Calculated properties

ZnAlPO in P1
functional: r²SCAN+rVV10
heat of formation: -1.50 eV/atom

Au$_4$MoO$_4$ in P2/c
functional: r²SCAN
heat of formation: -0.86 eV/atom

Fe$_2$GeO$_5$ in Pbam
functional: r²SCAN+U
volume: 12.5 Å^3/atom

VCu$_2$Bi in Pm
functional: r²SCAN+rVV10
maximum magnetic moment on an individual atom: 1.89 μB
spontaneous magnetization: 0.01 T
magnitude of the spin polarization at the Fermi level: 3 %

Mo$_3$Al$_4$B$_2$ in P2$_1$/m
functional: r²SCAN
volume: 13.1 Å^3/atom

MoMn$_4$C$_2$(11$\bar{1}$) slab in C2/c
functional: r²SCAN
E$_{vac}$ − E$_F$: 4.13 eV

SrCaHf2Ta4O12 in Pmm2
functional: r²SCANh
calculated density: 9.32 g/cm3
E$_{hull}$ (compound itself excluded from the hull): 36 meV/atom

Zn2GaSbN4 in I-4
functional: r²SCAN
volume: 12.4 Å^3/atom

L21 Pd$_2$MnAl
functional: r²SCAN
G: 40 GPa
E: 109 GPa

Cu$_2$Pd$_3$Te$_4$ in P1
functional: r²SCAN+rVV10
heat of formation: -0.17 eV/atom

SrScIO6 in P312
functional: diffusion Monte Carlo on cohesion (with LDA's fixed nodes)
DMC cohesive energy: 4.61 eV/atom

TiMo2Si in P42/mmc
functional: r²SCAN
G: 122 GPa
E: 310 GPa

Cs3Eu2F9 in P-3m1
functional: HSE06
calculated minimum direct energy gap: 4.99 eV

Zn$_2$OS in P2$_1$
functional: r²SCAN+rVV10
calculated minimum direct energy gap: 1.28 eV

Ti2Nb3C in I4/mmm
functional: r²SCAN
calculated density: 6.68 g/cm3
E$_{hull}$ (compound itself excluded from the hull): 246 meV/atom
cohesion energy: 6.18 eV/atom
DOS at E$_F$: 1.04 per eV per atom

Hg$_3$(BH$_4$)$_2$Te$_2$ in I2$_1$3
functional: r²SCAN+rVV10
total magnetic moment per atom: 0.00 μB/atom

YCuO$_3$ in Pnma
functional: r²SCAN+U
volume: 11.3 Å^3/atom

CsRuO4(O2)Cl in P-1
functional: r²SCAN
remark: the magnetic order is undecided
total magnetic moment per atom: 0.00 μB/atom

CuCoAsO$_5$ in P2$_1$/c
functional: r²SCAN+U+rVV10
volume: 9.2 Å^3/atom

FeAuSi$_2$ in P4/mmm
functional: r²SCAN
heat of formation: -0.14 eV/atom

Y$_7$Si$_3$ in P6$_3$mc
functional: r²SCAN
calculated density: 4.34 g/cm3
cohesion energy: 4.89 eV/atom
DOS at E$_F$: 0.645 per eV per atom

Fr3KPt2BiSb3 in Pm
functional: r²SCAN+rVV10
calculated derivative of the energy gap with respect to ln V: 0.67 eV
pressure derivative of the band gap: -40.6 meV per GPa
calculated dE_g^dir/d ln V: 1.24 eV

Nb$_5$Se$_4$ in I4/m
functional: r²SCAN
heat of formation: -0.80 eV/atom

BaAl$_2$Si$_2$ in Cmcm
functional: r²SCAN
calculated density: 3.43 g/cm3
E$_{hull}$ (compound itself excluded from the hull): 64 meV/atom
cohesion energy: 4.02 eV/atom
DOS at E$_F$: 0.15 per eV per atom

BaMnFe$_4$O$_8$ in P$\bar{3}$1m
functional: HSE06
remark: the magnetic order is undecided
total magnetic moment per atom: 0.36 μB/atom

Au2ScRuO6 in P-1
functional: r²SCAN
heat of formation: -1.34 eV/atom

LaSc$_2$NbS$_6$ in P2$_1$/c
functional: r²SCAN+rVV10
calculated density: 4.00 g/cm3
E$_{hull}$ (compound itself excluded from the hull): 57 meV/atom
cohesion energy: 5.85 eV/atom

CsMgBe3F9 in P-6c2
functional: r²SCAN
G: 28 GPa
E: 71 GPa

B2 CsI
functional: r²SCAN
heat of formation: -1.78 eV/atom
expt.: formation enthalpy = -337 kJ/mol (298 K)

MgAlSb in P3m1
functional: r²SCAN+rVV10
heat of formation: -0.27 eV/atom

Fe$_3$Sn in Pm$\bar{3}$m
functional: r²SCAN
volume: 14.0 Å^3/atom
expt.: Fe3Sn (P63/mmc): volume = 13.98 Å³/atom (diffraction)

NiAl2O4 in P4122
functional: r²SCAN
calculated bandgap: 3.02 eV
expt.: NiAl2O4 (spinel, Fd-3m): optical gap = 3.34 eV (ceramic, 298 K, UV-Vis absorption)